According to a learned potential, on a structure that the potential relaxed and DFT didn't, GeNb2O7 (#72) has an equilibrium volume V0 from ML force field relaxation only (no DFT relaxation) of 13.29 Å^3/atom, an E_f (MLIP energy and geometry, not DFT-relaxed) of -2.507 eV per atom and a MLP-predicted formation energy with respect to competing phases for a structure relaxed by the MLP only, without DFT of 94 meV/atom. At the a learned potential, on a structure that the potential relaxed and DFT didn't level, Be12Sb4O21 (#36) shows an equilibrium volume V0 from ML force field relaxation only (no DFT relaxation) of 9.07 Å^3/atom, an E_f (MLIP energy and geometry, not DFT-relaxed) of -2.586 eV per atom and a MLP-predicted formation energy with respect to competing phases for a structure relaxed by the MLP only, without DFT of 0.0 meV/atom. At the a learned potential, on a structure that the potential relaxed and DFT didn't level, Cr3PdP4 (#6) shows an equilibrium volume V0 from ML force field relaxation only (no DFT relaxation) of 12.89 Å^3/atom, an E_f (MLIP energy and geometry, not DFT-relaxed) of -0.473 eV per atom and a MLP-predicted formation energy with respect to competing phases for a structure relaxed by the MLP only, without DFT of 54 meV/atom. At the a learned potential, on a structure that the potential relaxed and DFT didn't level, CuMnAsO4 (#63) shows an equilibrium volume V0 from ML force field relaxation only (no DFT relaxation) of 11.57 Å^3/atom, an E_f (MLIP energy and geometry, not DFT-relaxed) of -1.533 eV per atom and a MLP-predicted formation energy with respect to competing phases for a structure relaxed by the MLP only, without DFT of 11 meV/atom. According to a learned potential, on a structure that the potential relaxed and DFT didn't, Mg2Fe6Cu3AuAl8 (#123) has an equilibrium volume V0 from ML force field relaxation only (no DFT relaxation) of 12.87 Å^3/atom, an E_f (MLIP energy and geometry, not DFT-relaxed) of -0.255 eV per atom and a MLP-predicted formation energy with respect to competing phases for a structure relaxed by the MLP only, without DFT of 30 meV/atom. At the a learned potential, on a structure that the potential relaxed and DFT didn't level, CaSiB2O6 (#148) shows an equilibrium volume V0 from ML force field relaxation only (no DFT relaxation) of 9.32 Å^3/atom, an E_f (MLIP energy and geometry, not DFT-relaxed) of -3.045 eV per atom and a MLP-predicted formation energy with respect to competing phases for a structure relaxed by the MLP only, without DFT of 70 meV/atom. At the a learned potential, on a structure that the potential relaxed and DFT didn't level, AuSbTe3 (#12) shows an equilibrium volume V0 from ML force field relaxation only (no DFT relaxation) of 30.50 Å^3/atom, an E_f (MLIP energy and geometry, not DFT-relaxed) of -0.033 eV per atom and a MLP-predicted formation energy with respect to competing phases for a structure relaxed by the MLP only, without DFT of 47 meV/atom. According to a learned potential, on a structure that the potential relaxed and DFT didn't, Nb7Co9Sb8 (#216) has an equilibrium volume V0 from ML force field relaxation only (no DFT relaxation) of 17.15 Å^3/atom, an E_f (MLIP energy and geometry, not DFT-relaxed) of -0.271 eV per atom and a MLP-predicted formation energy with respect to competing phases for a structure relaxed by the MLP only, without DFT of 103 meV/atom. At the a learned potential, on a structure that the potential relaxed and DFT didn't level, Mg3MoN4 (#11) shows an equilibrium volume V0 from ML force field relaxation only (no DFT relaxation) of 12.17 Å^3/atom, an E_f (MLIP energy and geometry, not DFT-relaxed) of -0.818 eV per atom and a MLP-predicted formation energy with respect to competing phases for a structure relaxed by the MLP only, without DFT of 40 meV/atom. According to a learned potential, on a structure that the potential relaxed and DFT didn't, FeInWO6 (#149) has an equilibrium volume V0 from ML force field relaxation only (no DFT relaxation) of 11.34 Å^3/atom, an E_f (MLIP energy and geometry, not DFT-relaxed) of -1.974 eV per atom and a MLP-predicted formation energy with respect to competing phases for a structure relaxed by the MLP only, without DFT of 32 meV/atom. According to a learned potential, on a structure that the potential relaxed and DFT didn't, La2ScGa6 (#187) has an equilibrium volume V0 from ML force field relaxation only (no DFT relaxation) of 21.45 Å^3/atom, an E_f (MLIP energy and geometry, not DFT-relaxed) of -0.713 eV per atom and a MLP-predicted formation energy with respect to competing phases for a structure relaxed by the MLP only, without DFT of 12 meV/atom. At the a learned potential, on a structure that the potential relaxed and DFT didn't level, HgSn8 (#215) shows an equilibrium volume V0 from ML force field relaxation only (no DFT relaxation) of 33.14 Å^3/atom, an E_f (MLIP energy and geometry, not DFT-relaxed) of 0.126 eV per atom and a MLP-predicted formation energy with respect to competing phases for a structure relaxed by the MLP only, without DFT of 126 meV/atom. At the a learned potential, on a structure that the potential relaxed and DFT didn't level, In2F (P-3m1) shows an equilibrium volume V0 from ML force field relaxation only (no DFT relaxation) of 20.04 Å^3/atom, an E_f (MLIP energy and geometry, not DFT-relaxed) of -0.975 eV per atom and a MLP-predicted formation energy with respect to competing phases for a structure relaxed by the MLP only, without DFT of 247 meV/atom. At the a learned potential, on a structure that the potential relaxed and DFT didn't level, SrPt3H4 (#223) shows an equilibrium volume V0 from ML force field relaxation only (no DFT relaxation) of 10.49 Å^3/atom, an E_f (MLIP energy and geometry, not DFT-relaxed) of -0.095 eV per atom and a MLP-predicted formation energy with respect to competing phases for a structure relaxed by the MLP only, without DFT of 320 meV/atom. According to a learned potential, on a structure that the potential relaxed and DFT didn't, Sc3Ga2 (#71) has an equilibrium volume V0 from ML force field relaxation only (no DFT relaxation) of 20.56 Å^3/atom, an E_f (MLIP energy and geometry, not DFT-relaxed) of -0.517 eV per atom and a MLP-predicted formation energy with respect to competing phases for a structure relaxed by the MLP only, without DFT of 90 meV/atom. When Sc3Ga2 (I4/mcm) is measured, the volume is 20.35 Å³/atom (diffraction). According to a learned potential, on a structure that the potential relaxed and DFT didn't, NaBaAlMoO6 (#129) has an equilibrium volume V0 from ML force field relaxation only (no DFT relaxation) of 11.40 Å^3/atom, an E_f (MLIP energy and geometry, not DFT-relaxed) of -2.686 eV per atom and a MLP-predicted formation energy with respect to competing phases for a structure relaxed by the MLP only, without DFT of 123 meV/atom.